rock-salt titanium(IV) carbide (space group Fm-3m) by GFN1-xTB (tight binding) => volume 9.8 Å³/atom; vs experimental value: volume 10.13 Å³/atom (diffraction)
Al$_2$SnTe (space group I-42d) by PET-OMat-S (machine-learned potential) => volume 31.1 Å³/atom